{"compound": "hexagonal PtPb", "system": "(10-10) in-plane biaxial strain of -0.5%", "method": "DFT (PBE)", "density of states within about 0.2 eV of the Fermi level [states/eV per atom]": 0.514, "mean Fermi velocity [10⁵ m/s]": 7.571, "energy relative to the unstrained cell [meV/atom]": 0.480, "mean in-plane stress, positive in tension [GPa]": -0.696}
{"compound": "ordered Mg2Ge0.5Sn0.5O4", "space_group": "No. 10", "method": "DFT (PBEsol)", "static dielectric constant": 12.0}
{"compound": "BaAl2B2O7", "space_group": "R32", "method": "r²SCAN+rVV10", "remark": "doubtful", "hole mass (harmonic mean over directions) [m_e]": 4.539}
{"compound": "zirconium ditelluride", "space_group": "No. 164", "method": "vdW-DF2", "volume [Å³ per atom]": 35.8}
{"compound": "Zr2W3N5", "space_group": "No. 139", "method": "DFT (PBE)", "density of states within about 0.2 eV of the Fermi level [states/eV per atom]": 0.551}
{"compound": "CoSe", "space_group": "P63/mmc", "system": "at 8 GPa", "method": "vdW-DF-C09", "lowest optical phonon at the zone centre (negative if imaginary) [cm⁻¹]": 124.2}
{"compound": "rocksalt lithium hydride", "method": "WC", "remark": "without LO-TO splitting", "highest zone-center phonon frequency [cm⁻¹]": 620, "lab value": "highest zone-centre phonon 592.4 cm⁻¹"}
{"compound": "Zn2HgSeTe2", "space_group": "No. 119", "method": "PBEsol+D3", "formation energy [eV per atom]": -0.22}
{"compound": "ordered KCd0.5Hg0.5Cl3", "space_group": "No. 123", "system": "at p = 1.5 GPa", "method": "HSE06 hybrid DFT", "calculated band gap [eV]": 1.16}
{"compound": "ordered Mg0.2Zn0.8S", "space_group": "No. 8", "system": "in the unit cell of CdZn4S5", "method": "r2SCAN meta-GGA", "hole mass (harmonic mean over directions) [m_e]": 0.516}
{"compound": "ZrSi4Ge5", "space_group": "R3m", "method": "MACE-MPA-0 (machine-learned potential)", "remark": "without LO-TO splitting", "highest zone-center phonon frequency [cm⁻¹]": 415}
{"compound": "CoFe", "space_group": "Cmm2", "method": "WC", "calculated band gap [eV]": 0.00, "lab value": "CoFe (phase not stated): band gap 0 eV (metallic, no gap)"}
{"compound": "α-CsCl", "space_group": "Pm-3m", "system": "-0.75% biaxial strain in the (001) plane", "method": "DFT (PBEsol)", "static dielectric constant": 8.1, "lab value": "unstrained CsCl (Pm-3m): static permittivity 7.2"}
{"compound": "BiSbTe3", "space_group": "P3m1", "system": "at 2 GPa", "method": "r²SCAN+D3(BJ)", "lattice constant a [Å]": 4.287, "lattice constant c [Å]": 30.16, "density [g/cm³]": 7.403, "mean distance to the nearest neighbour [Å]": 3.040, "shortest distance from Sb to its first shell of neighbours [Å]": 2.987, "longest distance from Sb to its first shell of neighbours [Å]": 3.138}
{"compound": "FeCo2Pd", "space_group": "No. 99", "method": "DFT (PBE)", "density of states within about 0.2 eV of the Fermi level [states/eV per atom]": 0.865, "mean Fermi velocity [10⁵ m/s]": 3.342, "spin polarisation near the Fermi level [%]": -62.38, "largest spin moment on one atom [μB]": 2.805, "Drude plasma energy (mean over directions) [eV]": 6.040, "Drude plasma energy (in the basal plane) [eV]": 6.391}
{"compound": "HfTiNbN3", "space_group": "No. 44", "method": "DFT (PBEsol)", "lattice constant a [Å]": 3.086, "lattice constant b [Å]": 4.358, "lattice constant c [Å]": 9.319, "density [g/cm³]": 9.575, "mean distance to the nearest neighbour [Å]": 2.156}